Simulation summary

Compound  Space group  Case  Method  Remark  Result  measured
delafossite CuGaO2  R-3m  Hg substituting for Ga, 14.3% Hg  DSH  doubtful: the run may have ended in a false, metastable or unconverged electronic or spin state  calculated maximum bandgap in the neighbourhood of the Fermi energy 0.275 eV; largest local spin magnetic moment μ_spin 0.332 μ_B  undoped CuGaO2 (R-3m): band gap = 2.55 eV (powder, optical absorption)
HfZr₂Se₃TeS₂  Cm  -  rev-vdW-DF2  -  E_form -1.39 eV/atom  -
Ba₃CaIr₂O₉  P-3m1  nitrogen-on-oxygen substitution (N_{O}) (next to 2 Ir), 3.7% N-doped  r²SCAN  -  lattice parameter a 5.832 Å; lattice parameter c 7.158 Å; average bond length at the dopant site (2 nearest neighbors) 1.840 Å; lattice volume change on a per-atom basis -0.203 %  -
Sr₄Sb₂O(100) slab  I4mm  film thickness 7.4 Å  r²SCAN  -  calculated band gap E_g 0.00 eV  -
V₅W₃  Cmmm  -  rMS-RPBEl  -  calculated band gap E_g 0.00 eV  -
Sn₃GeSi₂  I-4m2  neutral interstitial oxygen atom (Oᵢ), 30-atom supercell, referenced to the pure elements  HSE06  doubtful: it includes the strain energy of another functional's geometry  ΔE_f -2.06 eV  -
Ba₂NiF₆  -  (0001)-oriented film, ≈9-Å-thick layer, indices in the ordered crystal's lattice basis  TASK  -  IP 3.93 eV  -
Cr₄Rh₄Ni₅  I4/m  -  PET-OMat-S (machine-learned potential)  -  V/N 12.3 A^3/atom  -